Calculated properties

When unstrained ZnTe (zincblende, F-43m) is measured, the bulk modulus is 52.8 GPa (low-temperature limit). DFT-PBEsol predicts that ZnTe in F-43m (+1.6% biaxial strain in the (001) plane) has a bulk modulus of 49 GPa.
DFT-PBEsol gives TaW2Ti in Pmmm a bulk modulus of 236 GPa.
DFT-PBEsol gives Ga3As2Sb in I-4m2 a bulk modulus of 61 GPa.
Measurements on CuAlO2 (R-3m) find a bulk modulus of 200 GPa (high-pressure X-ray diffraction). PET-OMAD-S (machine-learned potential) gives 2H-CuAlO2 in P63/mmc a bulk modulus of 180 GPa.
PET-OMAD-S (machine-learned potential) gives ordered Sn0.25Si0.75O2 in Immm a bulk modulus of 252 GPa.
DFT-PBEsol gives Al2BP3 in Imm2 a bulk modulus of 104 GPa.
DFT-PBEsol gives Pt2Cu3 in P-3m1 a bulk modulus of 169 GPa.
DFT-PBEsol gives TiCu2Al in P4mm a bulk modulus of 139 GPa.